DFT results

Ag<sub>2</sub>Ni [Immm]
functional: DFT-PBEsol
volume: 14.5 Å³/atom

CaEuMn<sub>4</sub>P<sub>4</sub> [P2/m]
functional: MACE-MPA-0 (machine-learned potential)
energy of formation: -0.71 eV/atom

L10 FeNi
functional: DFT-PBE
net moment: 1.64 μB/atom
lab value: Fe0.5Ni0.5 (alloy, Fm-3m): saturation moment per atom 1.69 μB (experimental value quoted from Swartzendruber et al.)

K4SbTaO6 [P3], -4.5% uniaxial strain along [0001]
functional: SevenNet-l3i5+D3(BJ) (machine-learned potential)
lowest optical phonon at the zone centre (negative if imaginary): 69.29 cm⁻¹

Sb [Pm-3m]
functional: PET-MAD-S 1.6 (machine-learned potential)
shear modulus (Hill average): 25.73 GPa
Young's modulus (Hill average): 66.38 GPa
elastic constant C11: 127.5 GPa
elastic constant C12: 15.19 GPa
elastic constant C44: 14.33 GPa
Poisson's ratio (Hill average): 0.290
lab value: Sb (R-3m): Young's modulus 78 GPa (293 K); Sb (trigonal, R-3m): shear modulus 20 GPa; Sb (α-As type, R-3m): Poisson's ratio 0.25

wurtzite SiGe [P63mc], -1.2% uniaxial strain along [11-20]
functional: PET-OMAD-S (machine-learned potential)
remark: without LO-TO splitting
top optical phonon: 403 cm-1
lab value: Si0.5Ge0.5 (diamond-type random alloy, Fd-3m): highest zone-centre phonon 490 cm⁻¹ (film, 300 K, Raman scattering)

In2S3 [R-3c]
functional: DFT-PBEsol
lattice constant a: 6.574 Å
lattice constant c: 17.61 Å
density: 4.925 g/cm³
mean distance to the nearest neighbour: 2.558 Å
lab value: a = 6.561, c = 17.57 Å (diffraction); In2S3 (β, I41/amd): density 4.63 g/cm³ (300 K)

K2Mg3Ga3 [R3m]
functional: PET-MAD-S 1.6 (machine-learned potential)
remark: without LO-TO splitting
top optical phonon: 226 cm-1